We ran PBE0@PBE on the (110) surface of chalcopyrite MgSiN2 [I-42d] (4.9 Å film) and found that its calculated smallest direct gap is 4.229 eV. Measurements on MgSiN2 (Pna21) find a smallest direct gap of 6.35 eV (film, optical transmittance).

We ran GGA-PBEsol on the (11-20) surface of Cd3SSeTe [P3m1] (slab thickness = 4.3 Å) and found that its calculated smallest direct gap is 1.988 eV.

We ran HSE06@PBE on ordered ZnSe0.5Te0.5 [P3m1] and found that its calculated smallest direct gap is 1.362 eV. In experiments on ZnSe0.5Te0.5 (alloy, F-43m), the band gap is 2.3 eV.

When rock-salt MgS [Fm-3m] is calculated with r2SCAN+D3(BJ), the calculated smallest direct gap is 4.730 eV.

We ran HSEsol on the (11-20) surface of ordered Si0.5Ge0.25Sn0.25 [P3m1] (4.1 Å thick hydrogen-passivated film) and found that its calculated smallest direct gap is 3.878 eV.

When the (100) surface of YTeF [P4/nmm] (slab thickness = 8.1 Å) is calculated with PBE0@PBE, the calculated smallest direct gap is 2.850 eV.

When ordered CdS0.5Se0.5 [P3m1] is calculated with HSEsol, the calculated smallest direct gap is 1.518 eV.

When the (100) surface of α-PbO2-type germanium dioxide (slab thickness = 4.3 Å) is calculated with HSE06@PBE, the calculated smallest direct gap is 3.724 eV. In the lab, bulk GeO2 (rutile, P42/mnm) shows an optical gap of 5.35 eV (direct-allowed transition).